wurtzite zinc telluride (space group P63mc, No. 186) (+4.5% uniaxial strain along [0001]) was studied in PBEsol, where its cell volume per atom equals 28.7 A^3/atom. Experimentally, unstrained ZnTe (P63mc) has a volume of 27.59 Å³/atom (diffraction).
Ti2ZnN (space group P63/mmc) (-2.4% uniaxial strain along [1-100]) was studied in r2SCAN, where its cell volume per atom equals 12.8 A^3/atom.
Within LDA, MgCaSrPAs (space group Cmc21, No. 36) (at 1 GPa) is found to have a cell volume per atom of 23.9 A^3/atom.
Within PET-OMat-S (machine-learned potential), AlVHf (space group P4/nmm, No. 129) is found to have a cell volume per atom of 17.4 A^3/atom.